Simulation summary

BeHfSi in P6_3/mmc; PBE; density 8.43 g/cm^3; signed distance to the hull of all other phases (positive above) -85 meV atom⁻¹; cohesive energy 5.55 eV atom⁻¹; DOS(EF) 0.13 per eV per atom
Rb2Ba2(O2)3 in I213; HSE06; calculated energy band gap 4.6 eV
Mo4VB15 in P-6m2; PBE; density 5.89 g/cm^3; signed distance to the hull of all other phases (positive above) 28 meV atom⁻¹; cohesive energy 6.57 eV atom⁻¹; DOS(EF) 0.25 per eV per atom
PdCoK2F6 in I4/m; HSE06; enthalpy of formation -2.4 eV atom⁻¹
MoV3O8 in Cmmm; r2SCAN; magnetic moment 0.4 Bohr magnetons per atom
NiPbTeO6 in R3; r2SCAN+U; volume 14 Å³/atom
SnCr2O6 in P4_2/mnm; r2SCAN; calculated energy band gap 0.0 eV
AlPt2Y in P6_3/mmc, compare: mixture; PBEsol against the same mixture; formation energy with respect to competing phases (PBEsol) 17 meV atom⁻¹
MnCr3S6 in R3; r2SCAN; enthalpy of formation -1.0 eV atom⁻¹
Cs5Co2O6(O2) in C2/m; r2SCAN+U; volume 23 Å³/atom
K2SeO3 in P-3m1; PBE; volume 20 Å³/atom
KNiCrF6 in F-43m; PBE; magnetic moment 0.6 Bohr magnetons per atom
MnF3 in P312; r2SCAN+U; volume 15 Å³/atom [observed: MnF3 (C2/c): volume 12.55 Å³/atom (diffraction)]
AuCdCsS2 in Cmme; r2SCAN+rVV10; volume 28 Å³/atom [observed: volume 27.93 Å³/atom (diffraction)]
PbCdBa in P6_3mc; r2SCAN; shear modulus μ 19 GPa; Young's modulus 46 GPa
RhK3 in Fm-3m; r2SCANh; enthalpy of formation 0.6 eV atom⁻¹
ZrH2Si2O5 in C2; r2SCAN+rVV10; enthalpy of formation -2.3 eV atom⁻¹
RuMnAs in P-62m, transition: Curie; r2SCAN disordered spins; mean-field TC from the disordered local moment (DLM) state 884 K
ReNi3Ba3O12 in Cm; r2SCAN+U; calculated energy band gap 0.8 eV
Cu2La4O4Se3 in I4/mmm; r2SCAN+rVV10; volume 19 Å³/atom
MgH2 in Fd-3m; r2SCAN; density 1.71 g/cm^3; signed distance to the hull of all other phases (positive above) 1011 meV atom⁻¹; cohesive energy 1.38 eV atom⁻¹ [observed: MgH2 (P42/mnm): cohesive energy 2.27 eV per atom; MgH2 (tetragonal, P42/mnm): density 1.45 g/cm³ (298 K)]
tetragonal InLiO2; r2SCAN; density 5.86 g/cm^3; signed distance to the hull of all other phases (positive above) -42 meV atom⁻¹; cohesive energy 4.36 eV atom⁻¹
LiH6B in I4_1md; HSE06; magnetic moment 0.0 Bohr magnetons per atom
SnEuSr2S4 in P4/mmm; r2SCAN; enthalpy of formation -1.9 eV atom⁻¹
1T-MnSe2 in P-3m1; r2SCAN+rVV10; magnetic moment 1.0 Bohr magnetons per atom [observed: MnSe2 (P-3m1): saturation moment per atom 1.3 μB (monolayer, film, approximate, MBE-grown on GaSe-seeded GaAs)]
Pd6As2Se11 in P1; HSE06; calculated energy band gap 1.6 eV
NaKO in Fddd; r2SCAN; density 2.43 g/cm^3; cohesive energy 2.80 eV atom⁻¹
Ba2Pd3In in R-3m; r2SCAN; enthalpy of formation -0.6 eV atom⁻¹
Sc2RhAl3 in P63/mmc; r2SCAN; enthalpy of formation -0.8 eV atom⁻¹
corundum-type Rh2O3; r2SCAN+U; magnetic moment 0.0 Bohr magnetons per atom
PdRu5U2C2 in P4/mmm; r2SCAN+rVV10; enthalpy of formation -0.1 eV atom⁻¹
RbLiPt in P4/nmm; r2SCAN; magnetic moment 0.0 Bohr magnetons per atom